Calculations on TiMoSi$_2$ (Pmm2) (+1.5% equibiaxial strain in (001), other strain components zero) with LDA yield a density of states within about 0.2 eV of the Fermi energy of 0.471 states/eV per atom, a mean magnitude of the group velocity on the Fermi surface of 5.163 10⁵ m/s, an elastic strain energy of 8.650 meV atom⁻¹ and a mean in-plane stress σ$_∥$ (positive = tensile) of 6.668 GPa. Calculations on MgFeGe (P$\bar{6}$2m) with GGA-PBEsol yield a density of states within about 0.2 eV of the Fermi energy of 0.773 states/eV per atom, a DOS spin polarization near E$_F$ of -48.10 % and a largest local magnetic moment (spin contribution) of 1.896 μB. With PET-OMat-S (machine-learned potential), we obtain for PdWS4 (Imma) a frequency of the lowest Γ-point optical mode (negative values denote imaginary frequencies) of -109.1 cm^-1. Calculations on SrLaFeTiO6 (F-43m) (-1.5% uniaxial strain along [111]) with LAK yield a density of states within about 0.2 eV of the Fermi energy of 0.535 states/eV per atom, a DOS spin polarization near E$_F$ of -35.40 % and a largest local magnetic moment (spin contribution) of 2.281 μB. With PW91, we obtain for TaGe (F$\bar{4}$3m) a density of states within about 0.2 eV of the Fermi energy of 0.845 states/eV per atom and a mean magnitude of the group velocity on the Fermi surface of 3.733 10⁵ m/s. With GGA-PBEsol, we obtain for Pb$_7$CaZr$_8$O$_{24}$ (Pm$\bar{3}$m) (remark: doubtful: it includes the strain energy of another functional's geometry) a formation energy of -2.59 eV per atom. When Ta (Im-3m) is measured, the bulk modulus is 200 GPa. With GGA-PBEsol, we obtain for Ta (Im-3m) a compression modulus of 211 GPa. Calculations on Ge$_2$SiN$_4$ (Cc) (biaxial ε$_∥$ = -1.5%, (001) plane) with B3LYP yield a theoretical direct band gap of 4.654 eV. With PET-OMAD-S+D3(BJ) (machine-learned potential), we obtain for LiAlH4 (I41/a) (+2% uniaxial strain along [001], other dimensions held) an elastic strain energy of 0.529 meV atom⁻¹ and a longitudinal stress in uniaxial tension (+) or compression (−) of 1.050 GPa. With r²SCAN, we obtain for Nb$_2$SnO$_6$ (P$\bar{3}$m1) (under 6 GPa) (remark: doubtful) a conduction-band effective mass of 1.68 m_0. With GGA-PBEsol, we obtain for Pb$_3$Hg$_3$Zn$_2$Se$_8$ (Cmm2) a formation energy of -0.30 eV per atom. With PBE0@PBE, we obtain for CdZnSeTe (Pmm2) a theoretical direct band gap of 2.134 eV. With GGA-PBE, we obtain for Ba2SrPbO (P4/mmm) a frequency of the lowest Γ-point optical mode (negative values denote imaginary frequencies) of 35.65 cm^-1. With GGA-PBE, we obtain for Rb$_2$SnBr$_3$I$_3$ (Fmm2) (same cell size and shape as Cs$_2$SnBr$_3$I$_3$) a mean distance d$_{avg}$ of the 12 nearest atoms from the Rb site of 4.139 Å. With PET-OMat-S (machine-learned potential), we obtain for Ti2CrN3 (P-3m1) (+6.75% shear strain between [1-100] and [0001]) an elastic strain energy of 19.62 meV atom⁻¹ and a τ of 10.22 GPa. With LDA, we obtain for NbN (Fm-3m) a density of states within about 0.2 eV of the Fermi energy of 0.435 states/eV per atom and a mean magnitude of the group velocity on the Fermi surface of 8.983 10⁵ m/s.